With B3LYP, we obtain for GaAl3As4 (Pm) a calculated minimum direct band gap of 2.246 eV. When Ga0.25Al0.75As (alloy, F-43m) is measured, the smallest direct gap is 2.42 eV (300 K, Schottky barrier photoresponse).
Calculations on Rb2K3Cl5 (C2/m) (-1% biaxial strain in the (001) plane) with PBE0@PBE yield a calculated minimum direct band gap of 7.448 eV.
Calculations on CuAu-ordered Ga2SbAs with HSE06 yield a calculated minimum direct band gap of 0.443 eV. Measurements on GaAs0.5Sb0.5 (alloy, F-43m) find a band gap of 0.81 eV.
With LDA, we obtain for Ga2AlSb3 (P3m1) a calculated minimum direct band gap of 0.361 eV.
With PBE0@PBE, we obtain for SnWO5 (Pmn2_1) (-3% biaxial strain in the (010) plane) a calculated minimum direct band gap of 3.711 eV.
Calculations on α-LiBO2 with PW91 yield a calculated minimum direct band gap of 5.428 eV. In experiments on it, the optical gap is 7.56 eV (vacuum-UV transmission cutoff).
With revPBE, we obtain for a freestanding sheet of PbBr2 a calculated minimum direct band gap of 3.264 eV.
With PBE, we obtain for Sr2AlTaO6 (P4/mmm) (+0.5% biaxial strain in the (001) plane) a calculated minimum direct band gap of 1.700 eV.